{"formula": "ordered Mg₀.₄Zn₀.₆O", "sg": "Imm2", "xc": "rigid-ion Morse (force field)", "V/N [Å3/atom]": 11.8}
{"formula": "ZnSnCl₆", "sg": "R3̄", "case": "(0001) in-plane biaxial strain of -1.5%", "xc": "HSE", "V/N [Å3/atom]": 23.1}
{"formula": "CuAl₂O₄ spinel", "case": "under 9 GPa pressure", "xc": "r²SCAN", "V/N [Å3/atom]": 9.0, "experiment": "CuAl2O4 (Fd-3m) at ambient pressure: volume 9.40 Å³/atom (diffraction)"}
{"formula": "CsNa₂VO₄", "sg": "I4̄2m", "xc": "PET-MAD-S 1.6 (machine-learned potential)", "V/N [Å3/atom]": 16.6}
{"formula": "CF4", "sg": "Cmc21", "xc": "PET-MAD-S 1.6+D3(BJ) (machine-learned potential)", "V/N [Å3/atom]": 12.2, "experiment": "CF4 (C2/c): volume 13.32 Å³/atom (diffraction)"}
{"formula": "CdGe₃Se₂Te₂", "sg": "R3m", "xc": "r²SCAN", "V/N [Å3/atom]": 25.7}
{"formula": "Y₂Ir₆B", "sg": "Fm3̄m", "case": "(001) in-plane biaxial strain of +2%", "xc": "HSE", "V/N [Å3/atom]": 15.5}
{"formula": "Hf₃Co₂V₂Si₅", "sg": "Pmm2", "xc": "SevenNet-0 (machine-learned potential)", "V/N [Å3/atom]": 16.5}
{"formula": "MgCd3Ta2Pd18", "sg": "I4mm", "xc": "GGA-PBEsol", "V/N [Å3/atom]": 15.2}
{"formula": "Ag₇Au", "sg": "C2/m", "xc": "HSE", "V/N [Å3/atom]": 17.7}
{"formula": "Mg₂C₃", "sg": "Pnnm", "case": "(001) in-plane biaxial strain of +1%", "xc": "r²SCAN", "V/N [Å3/atom]": 12.6}
{"formula": "TaMo₂S₃Se₃", "sg": "Cm", "xc": "rev-vdW-DF2", "V/N [Å3/atom]": 19.5}
{"formula": "Rb₂Ag₂HfTe₄", "sg": "C2/m", "case": "(001) in-plane biaxial strain of -1%", "xc": "PET-OMat-S (machine-learned potential)", "V/N [Å3/atom]": 32.3}
{"formula": "Eu2HgSeTe2", "sg": "I4/mmm", "xc": "GGA-PBEsol", "V/N [Å3/atom]": 30.2}
{"formula": "Cd₂HgS₃", "sg": "Imm2", "xc": "r²SCAN", "V/N [Å3/atom]": 25.7}
{"formula": "Pb₂HfSnO₆", "sg": "P4/mmm", "xc": "r²SCAN", "V/N [Å3/atom]": 13.8}
{"formula": "BaZnPb₂", "sg": "I4/mmm", "case": "+0.5% strain applied along the [110] axis", "xc": "MACE-MPA-0 (machine-learned potential)", "V/N [Å3/atom]": 31.3}
{"formula": "Hf₃Ge₂", "sg": "P4/mbm", "case": "under 10 GPa pressure", "xc": "GGA-PBEsol", "V/N [Å3/atom]": 17.2}
{"formula": "TaMo", "sg": "C2/m", "xc": "HSEsol", "V/N [Å3/atom]": 16.3}
{"formula": "IrGa₄Al", "sg": "I4/mcm", "case": "(001) in-plane biaxial strain of -3.6%", "xc": "r²SCAN+rVV10", "V/N [Å3/atom]": 15.7}
{"formula": "Pt7Ni2", "sg": "P-31m", "case": "spins alternating (0001) planes", "xc": "GGA-PBEsol", "V/N [Å3/atom]": 14.2}
{"formula": "ordered CdGeSb₁.₅P₀.₅", "sg": "C2", "xc": "GGA-PBEsol", "V/N [Å3/atom]": 28.5}
{"formula": "ordered Ga₀.₆Al₀.₄P₀.₈Sb₀.₂", "sg": "R3m", "case": "(112̄0) in-plane biaxial strain of -0.75%", "xc": "r²SCAN", "V/N [Å3/atom]": 21.7}
{"formula": "zinc blende MgTe", "xc": "r²SCAN", "V/N [Å3/atom]": 33.8, "experiment": "MgTe (P63mc): volume 33.00 Å³/atom (diffraction)"}